In the lab, unstrained ScLaO3 (Pnma) shows a band gap of 6.0 eV (onset of optical conductivity). At the HSEsol level, orthorhombic ScLaO3 (under biaxial strain of +2% in the (001) plane) shows a theoretical direct band gap of 5.880 eV. According to DFT-PBEsol, Hf4SiC in Imma has a formation energy from the elements of -0.36 eV/atom. At the DFT-r2SCAN level, Si2GeSn in R3m (+1.6% axial strain in the [1-100] direction) shows an average transverse strain of -0.307 %. According to SevenNet-l3i5 (machine-learned potential), Zn2SSe in P3m1 has a volume of 22.0 Å^3/atom. At the DFT-PBEsol level, GaGe in P6_3mc shows a formation energy from the elements of 0.18 eV/atom. At the DFT-PBE level, NbScH2 in Pmmm (remark: without LO-TO splitting) shows a highest-frequency Γ mode without LO–TO splitting of 1406 cm-1. According to AM05, VB in Fm-3m has a N(EF) of 0.261 states/eV per atom and a mean magnitude of the group velocity on the Fermi surface of 4.495 10⁵ m/s. According to GLLB-SC, Sn2Ge2Se3Te in Pm (+1.6% axial strain in the [010] direction) has a directionally averaged hole effective mass (harmonic mean) of 0.271 m0. According to DFT-PBEsol, Cu3NaO2 in R-3m has a volume of 14.3 Å^3/atom. According to DFT-PBE, Mn4ZrP2 in P4_2/mnm has a formation energy from the elements of -0.74 eV/atom. At the rigid-ion Morse (force field) level, Mg2ZrTiO6 in P4/mmm shows a polycrystalline shear modulus in the Voigt-Reuss-Hill approximation of 93.12 GPa, a Hill-averaged Young's modulus of 237.5 GPa, a stiffness matrix element C11 of 299.7 GPa, a stiffness matrix element C12 of 147.7 GPa, a stiffness matrix element C13 of 79.79 GPa and a stiffness matrix element C33 of 372.6 GPa. At the PBE+D3(BJ) level, HfSSe in P-3m1 shows a lowest Γ-point phonon frequency excluding acoustic modes (imaginary reported as negative) of 24.69 cm-1. According to LAK, PbGe7 in Pmm2 has a D(E) averaged from about 0.2 eV below to about 0.2 eV above EF of 0.020 states/eV per atom. According to DFT-PBEsol, MgHgZnTe3 in Imm2 (+2% uniaxial strain along [010]) has a lattice constant a of 4.463 Å, a unit-cell parameter b of 4.571 Å, a cell parameter along the c axis of 18.81 Å, a calculated density of 5.825 g cm⁻³, a mean nearest-neighbour (NN) spacing of 2.723 Å and a shortest Zn nearest-neighbour distance of 2.651 Å. According to DFT-HSE06, CdPbSSe in P6_3mc has a theoretical direct band gap of 1.952 eV. At the DFT-PBEsol level, MoP in P-6m2 (-1.2% biaxial strain in the (0001) plane) shows a D(E) averaged from about 0.2 eV below to about 0.2 eV above EF of 0.362 states/eV per atom, a mean magnitude of the group velocity on the Fermi surface of 6.597 10⁵ m/s, an E(ε) − E(0) of 5.335 meV/atom and a mean in-plane stress (negative in compression) of -4.940 GPa. At the MACE-MPA-0 (machine-learned potential) level, ZnInCdPt in P4mm shows a formation energy from the elements of -0.17 eV/atom. According to vdW-DF-cx, NbLaPb2O6 in Pmm2 has a theoretical energy gap of 1.85 eV. According to rSCAN, La2AlRuO6 in R-3 (remark: doubtful: the average over energy may be far from the value at the Fermi level itself, and can even change the other way) has a D(E) averaged from about 0.2 eV below to about 0.2 eV above EF of 0.447 states/eV per atom. According to PBE+D3(BJ), ReMo2TaS8 in Pmm2 has a volume of 17.5 Å^3/atom. According to CHGNet 0.3.0 (machine-learned potential), VBe3O4 in Pm-3m has a volume of 8.1 Å^3/atom. According to PET-OMat-S (machine-learned potential), W2S3Te in Imm2 (remark: doubtful: it includes the strain energy of another functional's geometry) has a formation energy from the elements of -0.60 eV/atom. When Si3N4 (P63/m) is measured, the volume is 10.39 Å³/atom (150 K, diffraction). According to DFT (LDA), willemite-II Si3N4 has a volume of 9.5 Å^3/atom. According to DFT-PBE, NbLaSe4 in I4_1/a (under biaxial strain of -2% in the (001) plane) has a theoretical energy gap of 0.79 eV.